r2SCAN+D3(BJ) predicts that AlN [Fm-3m] has a calculated widest band gap in the vicinity of the Fermi level of 5.520 eV and a calculated highest occupied to lowest unoccupied eigenvalue gap of 5.520 eV. Experiment gives AlN (hexagonal) a band gap of 6.2 eV (300 K, direct).
DFT-PBE predicts that a neutral Na vacancy in NaHF2 [I4/mcm] (32-atom cell) has a calculated widest band gap in the vicinity of the Fermi level of 6.973 eV and a calculated highest occupied to lowest unoccupied eigenvalue gap of 0.000 eV.
LAK gives ScBiO2S [P-6m2] a calculated widest band gap in the vicinity of the Fermi level of 2.365 eV and a calculated highest occupied to lowest unoccupied eigenvalue gap of 2.365 eV.
PBE0 predicts that a neutral Br-on-I antisite in RbKBrI [R3m] (28-atom cell) has a calculated widest band gap in the vicinity of the Fermi level of 5.805 eV and a calculated highest occupied to lowest unoccupied eigenvalue gap of 5.805 eV.
r2SCAN+D3(BJ) gives RbKH2 [R-3m] a calculated widest band gap in the vicinity of the Fermi level of 3.546 eV and a calculated highest occupied to lowest unoccupied eigenvalue gap of 3.546 eV.
PBE0@PBE gives a neutral Se antisite on the Te site (Se_Te) (site 2 of 3) in WMoSeTe3 [P3m1] (24 atoms/cell) a calculated widest band gap in the vicinity of the Fermi level of 1.642 eV and a calculated highest occupied to lowest unoccupied eigenvalue gap of 1.642 eV.
DFT-PBE gives rutile SnO2 [P42/mnm] (remark: doubtful) a calculated widest band gap in the vicinity of the Fermi level of 0.791 eV and a calculated highest occupied to lowest unoccupied eigenvalue gap of 0.791 eV. Experiment gives it a band gap of 3.7 eV (rutile).
optB88-vdW gives Nb substituting for W (site 1 of 3) in W2Se3S [Cm] (8.33% Nb) a calculated widest band gap in the vicinity of the Fermi level of 0.879 eV and a calculated highest occupied to lowest unoccupied eigenvalue gap of 0.000 eV.
HSE06@PBE predicts that Si2CO6 [C2] has a calculated widest band gap in the vicinity of the Fermi level of 8.275 eV and a calculated highest occupied to lowest unoccupied eigenvalue gap of 8.275 eV.
HSE03 gives the neutral In vacancy (V_In) (site 2 of 2) in YScInN3 [P3m1] (36 atoms/cell) (remark: doubtful: the moment doesn't fit the electron count, so bands are partly filled on this k-mesh) a calculated widest band gap in the vicinity of the Fermi level of 1.860 eV, a calculated highest occupied to lowest unoccupied eigenvalue gap of 0.000 eV, a M_tot per cell of 2.556 Bohr magnetons and a maximum local spin moment of 0.379 Bohr magnetons.
DFT-PBE gives GeSi11 [P3m1] a calculated widest band gap in the vicinity of the Fermi level of 0.401 eV and a calculated highest occupied to lowest unoccupied eigenvalue gap of 0.401 eV.
DFT-PBEsol predicts that AlCu2GaO4 [P-3m1] has a calculated widest band gap in the vicinity of the Fermi level of 1.365 eV and a calculated highest occupied to lowest unoccupied eigenvalue gap of 1.365 eV. When CuAl0.5Ga0.5O2 (alloy, R-3m) is measured, the band gap is 2.84 eV (optical absorption).
revPBE predicts that a neutral W vacancy (next to 5 S and 1 Se) in a sheet of W2MoS5Se (27-atom cell) has a calculated widest band gap in the vicinity of the Fermi level of 0.542 eV and a calculated highest occupied to lowest unoccupied eigenvalue gap of 0.068 eV.
HSE06@PBE gives the neutral O vacancy (V_O) (site 7 of 8) in SiO2 [P1] (24 atoms/cell) a calculated widest band gap in the vicinity of the Fermi level of 6.404 eV and a calculated highest occupied to lowest unoccupied eigenvalue gap of 6.404 eV. When undoped SiO2 (α-quartz, P3121) is measured, the band gap is 8.9 eV.
GFN1-xTB (tight binding) predicts that a neutral Ge antisite on the Si site (Ge_Si) (site 1 of 2) in GeSi5N8 [I-4] (28 atoms/cell) has a calculated widest band gap in the vicinity of the Fermi level of 3.682 eV and a calculated highest occupied to lowest unoccupied eigenvalue gap of 3.682 eV.
PBE0 predicts that CuGaW2O8 [P2] has a calculated widest band gap in the vicinity of the Fermi level of 2.258 eV and a calculated highest occupied to lowest unoccupied eigenvalue gap of 2.258 eV.
HSE06@PBE gives Ga substituting for Al in alpha-AlF3 [R-3c] (1 in 8) a calculated widest band gap in the vicinity of the Fermi level of 9.640 eV and a calculated highest occupied to lowest unoccupied eigenvalue gap of 9.640 eV. In experiments on undoped AlF3 (R-3c), the band gap is 11.0 eV (approximate value).
PBE0@PBE gives a neutral Zr-on-I antisite in a sheet of ZrPI (36-atom cell) (remark: doubtful) a calculated widest band gap in the vicinity of the Fermi level of 1.269 eV.
DFT-PBE gives substitutional Sb on the Pb site (Sb_Pb) (site 2 of 2) in Pb3CdS4 [Pmmm] (x_Sb = 8.33%) a calculated widest band gap in the vicinity of the Fermi level of 0.321 eV and a calculated highest occupied to lowest unoccupied eigenvalue gap of 0.000 eV.
DFT-PBEsol predicts that WMoTe4 [P-6m2] has a calculated widest band gap in the vicinity of the Fermi level of 0.731 eV and a calculated highest occupied to lowest unoccupied eigenvalue gap of 0.731 eV.
DFT-HSE06 predicts that substitutional In on the Mg site (In_Mg) in SrMg2As2 [P-3m1] (doped with 8.33% indium, biaxially strained by -3% in the ordered crystal's own (0001) plane) has a calculated widest band gap in the vicinity of the Fermi level of 1.617 eV and a calculated highest occupied to lowest unoccupied eigenvalue gap of 0.000 eV.
PBE+D3(BJ) predicts that substitutional Al on the Si site (Al_Si) (site 3 of 5) in 15R-SiC [R3m] (x_Al = 6.67%) has a calculated widest band gap in the vicinity of the Fermi level of 1.971 eV and a calculated highest occupied to lowest unoccupied eigenvalue gap of 0.000 eV. Measurements on undoped SiC (15R, R3m) find a band gap of 2.9 eV (300 K).
DFT-PBE gives cuprite Cu2O a calculated widest band gap in the vicinity of the Fermi level of 0.466 eV and a calculated highest occupied to lowest unoccupied eigenvalue gap of 0.466 eV. Experiment gives it a band gap of 2.2 eV (0 K).
WC predicts that Ge7Si5 [P3m1] has a calculated widest band gap in the vicinity of the Fermi level of 0.358 eV and a calculated highest occupied to lowest unoccupied eigenvalue gap of 0.358 eV.